Calculated properties

- PbPdF₄ in I4/mcm, (100) face: r2SCAN surface energy 0.37 J/m2
- marcasite-type NiSe₂: r2SCAN volume 18.7 Å³/atom; vs experimental value: NiSe2 (Pa-3): volume 17.67 Å³/atom (diffraction)
- Al₂V₂O₇ in C2/c: r2SCAN+U (remark: without scattering by spins) lattice thermal conductivity along a at 300 K by the Boltzmann equation in r2SCAN+U 4.91 W/(m K), lattice thermal conductivity along b at 300 K by the Boltzmann equation in r2SCAN+U 5.04 W/(m K), lattice thermal conductivity along c at 300 K by the Boltzmann equation in r2SCAN+U 4.57 W/(m K), lattice thermal conductivity in its best direction at 300 K by the Boltzmann equation in r2SCAN+U 5.04 W/(m K), mean lattice thermal conductivity with one isotope of each element at 300 K by the Boltzmann equation in r2SCAN+U 4.80 W/(m K)
- PdS₂ in C2/c: r2SCAN lattice thermal conductivity in its best direction at 300 K by the Boltzmann equation in r2SCAN 27.56 W/(m K), rise in the lattice thermal conductivity in r2SCAN at 300 K with one isotope of each element 6.9 %
- ordered Hf₀.₅Zr₀.₅TiP in I4mm: r2SCAN bulk modulus 162 GPa
- Sr3Al3TaSi2O14 in P321, (10-10) surface: r2SCAN surface energy 1.10 J/m2
- Na₂BeSnS₄ in I4̄: HSE06 net moment 0.00 μB/atom
- ScCuSi in P6̄2m: r2SCAN volume 15.4 Å³/atom
- Sr₄(CN₂)N₂ in Pnma: Boltzmann equation in r2SCAN mean width of the phonons, as a share of their frequency, at 300 K by the Boltzmann equation in r2SCAN 9.69 %
- Sc₃Te₂Se in C2/m: r2SCAN mean ε2 of the transitions between bands from 800 to 2500 nm 27.2, mean absorption of a small sphere in water from 700 to 1350 nm 11.7 μm² per μm³, mean absorption of a small sphere in water from 400 to 700 nm 19.2 μm² per μm³
- trirutile Cr₂TeO₆: r2SCAN+U with the gap of HSE06, with independent particles film's extinction coefficient k at 248 nm 0.25, film's refractive index n at 248 nm 2.59
- CuHg₂InSe₄ in I4̄2m: r2SCAN+rVV10 density 7.01 g/cm³, energy above competing phases 11 meV/atom, cohesive energy 2.77 eV/atom